{"compound": "Br4 H2 I1 In1", "space_group": "P1, triclinic", "method": "rVV10", "formation enthalpy [eV/atom]": -0.6}
{"compound": "Se1 Sn1 Zn1", "space_group": "P3m1, trigonal", "system": "on the lattice of HgSnSe", "method": "r2SCAN meta-GGA", "lowest zone-centre optic mode frequency (negative when imaginary) [cm^-1]": 25.40}
{"compound": "Al2 Co1 Pt2 Ru1 Ti2", "space_group": "C222, orthorhombic", "method": "HISS", "near-Fermi-level density of states (DOS, window half-width ≈ 0.4 eV) [states/eV per atom]": 0.177, "spin polarization ratio near the Fermi energy [%]": 22.18, "highest spin moment of any atom [Bohr magnetons]": 1.875}
{"compound": "Pt6InAl", "space_group": "P4/mmm", "method": "DFT-LDA", "remark": "doubtful: it includes the strain energy of another functional's geometry", "formation enthalpy [eV/atom]": -0.5}
{"compound": "Ca1 O2 Sn1", "space_group": "Pmmn, orthorhombic", "method": "SevenNet-0 (machine-learned potential)", "formation enthalpy [eV/atom]": -2.1}
{"compound": "Br2 I1 Li1", "space_group": "P63/mmc, hexagonal", "method": "DFT (PBEsol)", "electron effective mass [m0]": 0.33}
{"compound": "Cu2 Ni1", "space_group": "P-3m1, trigonal", "system": "+2.25% uniaxial strain along [11-20], other dimensions held", "method": "DFT (PBEsol)", "remark": "without LO-TO splitting", "highest optical phonon frequency at Γ [cm^-1]": 258}
{"compound": "Br5 Cs1 In1 Rb1", "space_group": "Pmmm, orthorhombic", "method": "r2SCAN meta-GGA", "maximum zone-centre phonon frequency ω_max of the modelled cell [cm^-1]": 195.2}
{"compound": "Au3 Nb1 S3 Te1", "space_group": "R3m, rhombohedral", "method": "PET-OMat-S+D3(BJ) (machine-learned potential)", "atomic volume [Å³ per atom]": 26}
{"compound": "Sc2FeRuIn2", "space_group": "Amm2", "method": "HSE06 hybrid DFT", "atomic volume [Å³ per atom]": 18}
{"compound": "A15 Nb3In", "system": "at 6 GPa", "method": "r2SCAN meta-GGA", "near-Fermi-level density of states (DOS, window half-width ≈ 0.2 eV) [states/eV per atom]": 1.419}
{"compound": "C4 Hf1 Nb1 Ti2", "space_group": "P4mm, tetragonal", "method": "r2SCAN meta-GGA", "atomic volume [Å³ per atom]": 11}
{"compound": "Au1 Ga5", "space_group": "P-62m, hexagonal", "method": "r2SCAN meta-GGA", "atomic volume [Å³ per atom]": 18}
{"compound": "TiV2TaC4", "space_group": "Pmm2", "method": "SOGGA", "atomic volume [Å³ per atom]": 10}
{"compound": "Ca2 Cd1 O6 Te1", "space_group": "R3, rhombohedral", "method": "r2SCAN-L", "calculated band gap [eV]": 2.3, "experiment": "Ca2 Cd1 O6 Te1 (P21/c): band gap = 3.9 eV (powder, diffuse reflectance)"}
{"compound": "Al5 Ta1 Ti1 Zr1", "space_group": "P4/mmm, tetragonal", "method": "PBEsol+DMFT", "largest long-lived d-shell local moment in the paramagnetic state [Bohr magnetons]": 0.123, "maximum short-time (τ = 0) d-shell moment [Bohr magnetons]": 1.641, "quasiparticle mass enhancement 1/Z": 1.065}
{"compound": "Au2 Cr1 Pd1", "space_group": "P4/mmm, tetragonal", "method": "optB88-vdW", "near-Fermi-level density of states (DOS, window half-width ≈ 0.4 eV) [states/eV per atom]": 0.653, "spin polarization ratio near the Fermi energy [%]": 79.32, "highest spin moment of any atom [Bohr magnetons]": 3.511}
{"compound": "Ag4 Cu1 Rh1", "space_group": "I422, tetragonal", "method": "MS-B86bl", "calculated band gap [eV]": 0.0}
{"compound": "Bi1 Se1 Te1", "space_group": "C2/m, monoclinic", "method": "r2SCAN meta-GGA", "remark": "doubtful", "hole effective mass mh* harmonically averaged over directions [m0]": 0.262}
{"compound": "MgZn3TeS2Se", "space_group": "Amm2", "method": "AK13", "hole effective mass mh* harmonically averaged over directions [m0]": 0.605}
{"compound": "Lu2 Pt1 Ru3", "space_group": "R-3m, rhombohedral", "method": "SevenNet-0 (machine-learned potential)", "atomic volume [Å³ per atom]": 18}
{"compound": "Cu3 Ga1 Ti2", "space_group": "P4/mmm, tetragonal", "system": "on the lattice of Ti2Ru3Ga", "method": "HSE06 hybrid DFT", "calculated band gap [eV]": 0.0}
{"compound": "As1 La2 Pd2 Si1", "space_group": "P-6m2, hexagonal", "system": "at 2 GPa", "method": "rVV10", "near-Fermi-level density of states (DOS, window half-width ≈ 0.2 eV) [states/eV per atom]": 0.594}
{"compound": "Mg1 Pt2 Ta1", "space_group": "P4/mmm, tetragonal", "method": "vdW-DF-C09", "calculated band gap [eV]": 0.0}
{"compound": "Cu6 Ge1 Zn1", "space_group": "P-6m2, hexagonal", "method": "DFT (PBEsol)", "near-Fermi-level density of states (DOS, window half-width ≈ 0.2 eV) [states/eV per atom]": 0.296}
{"compound": "HfZrO", "space_group": "P3m1", "method": "HSE06 hybrid DFT", "near-Fermi-level density of states (DOS, window half-width ≈ 0.2 eV) [states/eV per atom]": 0.209, "avg. Fermi velocity vF [10⁵ m/s]": 7.193}
{"compound": "Cu2Ga2Se2TeS", "space_group": "C2", "method": "HSE06 hybrid DFT", "calculated band gap [eV]": 1.5}
{"compound": "Al4SeS3H4", "space_group": "P1", "method": "rVV10", "Hill-averaged shear modulus GH [GPa]": 12.11, "Hill-averaged Young's modulus [GPa]": 29.95, "polycrystalline Poisson's ratio ν (Hill average)": 0.236}
{"compound": "C2 Si1 Ti1 W2", "space_group": "Cm, monoclinic", "method": "DFT-LDA", "remark": "doubtful: it includes the strain energy of another functional's geometry", "formation enthalpy [eV/atom]": -0.1}
{"compound": "In5NP2As2", "space_group": "R3m", "system": "-1.6% biaxial strain in the (0001) plane", "method": "DFT (PBEsol)", "lowest zone-centre optic mode frequency (negative when imaginary) [cm^-1]": 30.08}
{"compound": "Fr1 I4 Rb3", "space_group": "Cmmm, orthorhombic", "system": "on the lattice of FrK3I4", "method": "HSE06+BSE", "n(589 nm) with excitonic effects": 1.937}
{"compound": "K2 Sb1 Te4 Y1", "space_group": "P2/m, monoclinic", "method": "DFT-LDA", "hole effective mass mh* harmonically averaged over directions [m0]": 0.508}